DFT results

InScYN3 in Imm2, no. 44 / PET-OMat-S (machine-learned potential) / volume: 13.1 Å³/atom
PbSbS2Br in C2/m, no. 12 / r2SCAN / volume: 29.1 Å³/atom
KLiTaNbO6 in R3 / SevenNet-0 (machine-learned potential) / volume: 12.9 Å³/atom
GaIn2P3 in Cm, no. 8 / LDA / volume: 23.1 Å³/atom
1T-RhTe2 in P-3m1 / PBEsol / volume: 23.4 Å³/atom; vs experiment: RhTe2 (Pa-3): volume = 22.27 Å³/atom (diffraction)
AlInCs2Cl6 in Fm-3m, no. 225 / PBEsol / volume: 29.7 Å³/atom
Al4MgCdO8 in F-43m, no. 216 / LDA / volume: 9.8 Å³/atom
SnGeSi in C2/m, no. 12 / PBEsol / volume: 25.4 Å³/atom
Ba2N in R-3m / PET-MAD-S 1.6 (machine-learned potential) / volume: 34.2 Å³/atom; vs experiment: volume = 35.03 Å³/atom (293 K, diffraction)
Re2AuAgO8 in I-4, no. 82 / MACE-MPA-0 (machine-learned potential) / volume: 16.0 Å³/atom
SiO2 in Pna21, no. 33 / rigid-ion Morse (force field) (remark: doubtful) / volume: 15.1 Å³/atom; vs experiment: SiO2 (P3221): volume = 12.55 Å³/atom (diffraction)
ZnCd2Te3 in Cc, no. 9 / PBEsol / volume: 31.9 Å³/atom
WCoP in Pnma, no. 62 / PBEsol / volume: 11.9 Å³/atom
Ga2PAs in Pm / r2SCAN / volume: 21.4 Å³/atom
Hg4RbAs3 in P4/mmm, no. 123 / MACE-MPA-0 (machine-learned potential) (remark: doubtful: it relaxed to a cell whose proportions differ from the given one's by over 8%) / volume: 27.6 Å³/atom
AlScAs2 in R-3m, no. 166 / PET-OMAD-S (machine-learned potential) / volume: 19.0 Å³/atom
MgGeAs2 in I-42d, no. 122 / r2SCAN / volume: 24.6 Å³/atom
Ru5Ni3Ge2Si2 in Pm, no. 6 / r2SCAN / volume: 12.6 Å³/atom
Sn2SiGe3N8 in Pm / PBEsol / volume: 13.4 Å³/atom
Li4H3O3Cl in P21/m, no. 11 / SevenNet-0 (machine-learned potential) / volume: 11.4 Å³/atom
zinc-blende CdSe in F-43m / bond-order (force field) / volume: 27.6 Å³/atom; vs experiment: CdSe (P63mc): volume = 28.05 Å³/atom (diffraction)
Al2NP in R-3m / PET-OMAD-S (machine-learned potential) / volume: 11.8 Å³/atom
Zr2Y2O7 in Fd-3m, no. 227 / PBE / volume: 13.3 Å³/atom
AgCl in P63mc, no. 186 / SevenNet-l3i5 (machine-learned potential) / volume: 27.7 Å³/atom; vs experiment: AgCl (Fm-3m): volume = 21.33 Å³/atom (diffraction)
ZnPdZr2 in P4/mmm, no. 123 / PET-OMat-S (machine-learned potential) / volume: 18.7 Å³/atom
AlGaIn3P4As in Cm, no. 8 / PBEsol / volume: 23.7 Å³/atom
Na2O in Fm-3m, no. 225 / PBEsol / volume: 14.1 Å³/atom; vs experiment: volume = 14.25 Å³/atom (diffraction)
PbSn2Ge3Si4 in Pm, no. 6 / PET-MAD-S 1.6 (machine-learned potential) / volume: 25.8 Å³/atom
Mg6SiSn2 in Immm, no. 71 / PBEsol / volume: 24.0 Å³/atom
In2Ga2P3As in Pmm2 / r2SCAN / volume: 23.5 Å³/atom
BaNi2Al9 in P6/mmm / PBEsol / volume: 17.7 Å³/atom
wurtzite InAs in P63mc, no. 186 / PET-MAD-S 1.6 (machine-learned potential) / volume: 28.4 Å³/atom; vs experiment: InAs (F-43m): volume = 27.79 Å³/atom (diffraction)